## Ti2NbSi2 (P4/mbm, #127), uniaxial strain ε = -1.5% along [110]
r2SCAN meta-GGA results
volume: 15 Å³ per atom

## TiNi4Cu (F-43m)
HISS results
theoretical band gap: 0.0 eV

## titanium monosulfide (TiS) (Cmcm, #63)
r2SCAN meta-GGA results
volume: 15 Å³ per atom
measured: TiS (R-3m): volume 14.86 Å³/atom (diffraction)

## ScNi2Zn (Immm, #71)
HSE06 hybrid DFT results
theoretical band gap: 0.0 eV

## HfFe4Au (F-43m, #216)
r2SCAN+rVV10 results
density of states within about 0.2 eV of the Fermi level: 0.428 states/eV per atom
spin polarisation near the Fermi level: -13.53 %
largest spin moment on one atom: 2.612 μB

## Pt2InGa (P4/mmm, #123)
HSE12s results
volume: 16 Å³ per atom

## GaB2N2P (I-4m2, #119)
PBEsol+D3(BJ) results
remark: doubtful
electron effective mass: 0.40 electron masses

## TiIrRhIn (I-4m2), +1% biaxial strain in the (001) plane, other dimensions held
SCAN+rVV10 results
theoretical band gap: 0.0 eV

## NbCoNiAl (F-43m, #216), uniaxial strain ε = +1% along [111]
r2SCAN meta-GGA results
lattice constant a: 5.973 Å
density: 7.405 g/cm³
mean distance to the nearest neighbour: 2.578 Å
shortest distance from Ni to its first shell of neighbours: 2.576 Å
longest distance from Ni to its first shell of neighbours: 2.616 Å
mean transverse strain: -0.237 %

## AgHg2GaTe4 (I-42m, #121)
MACE-MPA-0 (machine-learned potential) results
volume: 35 Å³ per atom

## Rb2AuI (P4/mmm, #123)
r2SCAN meta-GGA results
hole mass (harmonic mean over directions): 0.455 m_e

## Mg2YAg3 (P4/mmm, #123)
DFT (PBEsol) results
volume: 19 Å³ per atom

## Al4SeS3 (Cm, #8)
HSE06+D3(BJ) results
formation energy: -1.0 eV per atom

## In2GaAlSb2AsP (Cm, #8)
SevenNet-l3i5 (machine-learned potential) results
formation energy: -0.2 eV per atom

## GeSbO2I (I4mm, #107)
DFT (PBEsol) results
formation energy: -1.1 eV per atom

## BiSAt (P21/m, #11)
r2SCAN+rVV10 results
hole mass (harmonic mean over directions): 0.823 m_e

## Sc2GeTe (P63/mmc, #194), uniaxial strain ε = +3.6% along [11-20]
r2SCAN meta-GGA results
volume: 24 Å³ per atom

## CsPbSe3 (P-1)
DFT (PBEsol) results
remark: doubtful
static dielectric constant: 23

## NaGe2H3O5 (P1, #1)
r2SCAN meta-GGA results
theoretical band gap: 2.3 eV

## Ca4PbTe5 (I4/mmm, #139), +5.4% [100]/[001] shear strain
PET-OMAD-S (machine-learned potential) results
lowest optical phonon at the zone centre (negative if imaginary): 25.04 cm⁻¹

## c-zirconium(IV) nitride, (110)-plane biaxial strain: -0.5%
PET-OMat-S (machine-learned potential) results
energy relative to the unstrained cell: 0.704 meV/atom
mean in-plane stress, positive in tension: -1.990 GPa

## Mg2CdO3 (P4/nmm, #129), at the lattice parameters of Mg2ZnO3
LAK results
theoretical smallest direct gap: 2.966 eV

## Nb2TiSiC4 (P3m1, #156), uniaxial strain ε = +2.4% along [11-20]
r2SCAN+SOC results
volume: 13 Å³ per atom

## Sr2PdO4 (Cmmm, #65)
r2SCAN+D3(BJ) results
remark: doubtful
static dielectric constant: 11